Computed values

Task: estimate the PBE result for WGe [P213].
Answer: average DOS within approximately ±0.2 eV of the Fermi level 0.638 states/eV per atom

Q: What does PBEsol give for the (110) surface of zinc-blende GaSb [F-43m] (10.8 Å film)?
A: The computed band-gap energy is 0.42 eV.
As measured, bulk GaSb (F-43m) has a band gap of 0.8 eV (80 K, optical absorption edge).

Task: estimate the PBE result for a B1 lutetium monosulfide(110) slab (11.3 Å film).
Answer: computed band-gap energy 0.00 eV

Q: What does PBE+D3(BJ) give for Al substituting for Cu in CuBr2 [C2/m] (under -0.8% of biaxial strain in the (001) plane, 16.7% Al)?
A: The a-axis lattice constant is 7.105 Å, the b-axis lattice constant is 3.452 Å, the unit cell dimension c is 7.042 Å, the mean dopant–neighbour distance over the 4 closest atoms is 2.433 Å and the relative change in volume per atom is 1.461 %.

Task: estimate the PBEsol result for a Vac$_{\mathrm{Zr}}^{×}$ center in tetragonal TaZrCu [I4mm] (27-atom cell).
Answer: average DOS within approximately ±0.4 eV of the Fermi level 0.900 states/eV per atom

Task: estimate the PET-OMat-S (machine-learned potential) result for the (11-20) surface of HgZnBiBr [P3m1] (9.4 Å film).
Answer: surface energy γ 0.05 J/m²

Q: What does rSCAN give for a Ca$_{\mathrm{Sr}}$ center in tetragonal perovskite strontium hafnium oxide (1 in 6)?
A: The computed maximum gap around the Fermi energy is 4.756 eV and the computed ε(lowest unoccupied) − ε(highest occupied) is 4.756 eV.
As measured, undoped SrHfO3 (cubic perovskite, Pm-3m) has a band gap of 6.1 eV.

Q: What does PBE give for hexagonal Cs$_6$O$_2$ICl [P$\bar{6}$m2] (remark: doubtful: the cell and its end members may not have kept one structure)?
A: The mixing energy relative to Cs$_3$OI and Cs$_3$OCl in the P63/mmc structure is 4.612 meV atom⁻¹.

Q: What does LDA (VWN) give for cubic LaBi$_3$Se$_4$ [Pm$\bar{3}$m]?
A: The average DOS within approximately ±0.4 eV of the Fermi level is 0.672 states/eV per atom.

Q: What does LDA give for a neutral O vacancy in RuO2 [P42/mnm] (24-atom cell)?
A: The average DOS within approximately ±0.4 eV of the Fermi level is 0.686 states/eV per atom.

Task: estimate the PBE result for rhombohedral InAlAsSb [R3m].
Answer: a-axis lattice constant 4.357 Å, unit cell dimension c 21.57 Å, density ρ 4.756 g cm⁻³, mean nearest-neighbour distance 2.641 Å and minimum interatomic distance 2.608 Å

Task: estimate the GW (G0W0@PBE) result for HYO2 [Pmn21].
Answer: computed band-gap energy 6.51 eV

Q: What does LDA give for a rhombohedral Hf$_3$TiC$_4$(11$\bar{2}$0) slab [R$\bar{3}$m] (8.0 Å film)?
A: The E$_{vac}$ − E$_F$ is 4.07 eV.

Q: What does PBEsol give for K4AgAuP2 [C2/m]?
A: The density ρ is 3.983 g cm⁻³, the mean nearest-neighbour distance is 2.852 Å, the a-axis lattice constant is 7.515 Å, the b-axis lattice constant is 9.748 Å, the unit cell dimension c is 5.955 Å and the interaxial angle β in the conventional cell is 90.44 °.

Task: estimate the PET-MAD-S 1.6 (machine-learned potential) result for the (11-20) surface of 2H-AgCoO2 [P63/mmc] (7.1 Å film).
Answer: surface energy γ 1.72 J/m²

Task: estimate the EAM (force field) result for Zr4CoAu [I422].
Answer: polycrystalline shear modulus in the Voigt-Reuss-Hill approximation 12.95 GPa, isotropic Young's modulus in the Voigt–Reuss–Hill (VRH) scheme 37.47 GPa, stiffness matrix element C11 125.5 GPa, stiffness matrix element C12 124.4 GPa, stiffness matrix element C13 100.7 GPa and stiffness matrix element C33 157.7 GPa

Task: estimate the PET-MAD-S 1.6+D3(BJ) (machine-learned potential) result for the (110) surface of rutile TiO2 [P42/mnm] (9.7 Å film).
Answer: surface energy γ 1.24 J/m²
Experiment gives TiO2 (rutile, P42/mnm) a mean surface energy of 2.2 J/m² (anhydrous surface).

Task: estimate the rSCAN result for Sn substituting for In in InAl3C3 [P-6m2] (1 in 4) (remark: doubtful: it includes the strain energy of another functional's geometry).
Answer: substitutional energy 0.14 eV

Task: estimate the r²SCANh result for tetragonal La$_2$WO$_6$ [I$\bar{4}$2m].
Answer: computed band-gap energy 5.18 eV

Q: What does PBEsol give for 4H-zinc monosulfide [P6$_3$mc]?
A: The a-axis lattice constant is 3.784 Å, the unit cell dimension c is 12.39 Å, the density ρ is 4.214 g cm⁻³, the mean nearest-neighbour distance is 2.318 Å and the minimum interatomic distance is 2.318 Å.
As measured, it has a = 3.82, c = 12.48 Å (4H). As measured, ZnS (phase not stated) has a density of 4.079 g/cm³ (300 K).

Task: estimate the r2SCAN result for a neutral O interstitial in HfTi3N4 [Pm-3m] (32-atom cell).
Answer: average DOS within approximately ±0.4 eV of the Fermi level 0.403 states/eV per atom

Task: estimate the PBEsol result for a Ge$_{\mathrm{Mg}}^{×}$ center in cubic dimagnesium germanide (24-atom cell).
Answer: average outward breathing displacement of the defect's nearest neighbours 0.003 Å and largest atomic shift in the host crystal 0.012 Å

Q: What does PBE+D3(BJ) give for monoclinic W$_2$S$_3$Se [P2$_1$/m]?
A: The cell volume per atom is 18.0 Å3/atom.

Q: What does r2SCAN give for an As$_{\mathrm{Si}}$ center (site 3 of 4) in monoclinic Pt$_3$PdSi$_4$ [Pm] (1 in 16)?
A: The average DOS within approximately ±0.4 eV of the Fermi level is 0.250 states/eV per atom.

Task: estimate the RPBE result for tetragonal hafnium zirconate [I4$_1$/a].
Answer: cell volume per atom 11.8 Å3/atom

Task: estimate the PBE result for a freestanding sheet of AlGaSeS (remark: doubtful).
Answer: EA 3.86 eV

Task: estimate the PBEsol result for a (100) surface slab of tricopper silicide (about 7 Å thick, with Au for the outermost Cu).
Answer: average DOS within approximately ±0.2 eV of the Fermi level 0.348 states/eV per atom

Q: What does PBEsol give for the (11-20) surface of wurtzite InN [P63mc] (5.3 Å film)?
A: The ionization energy is 5.29 eV.

Q: What does SCAN give for trigonal Ga$_2$AlP$_2$As [P3m1]?
A: The CBM effective mass is 0.12 m_0.

Q: What does PW91 give for the (10-11) surface of In [R-3m] (11.5 Å film) (remark: doubtful: it includes the strain energy of another functional's geometry)?
A: The surface energy γ is 0.31 J/m².
As measured, In (I4/mmm) has a mean surface energy of 0.63 J/m² (generally measured just below melting point).

Task: estimate the PBE result for a sheet of SnPtS4 [P2/m] (2 layers).
Answer: EA 4.87 eV

Task: estimate the PBEsol result for an In$_{\mathrm{Mg}}$ center in cubic magnesium monoxide [Fm$\bar{3}$m] (1 in 16).
Answer: a-axis lattice constant 4.274 Å, mean dopant–neighbour distance over the 6 closest atoms 2.253 Å and relative change in volume per atom 4.652 %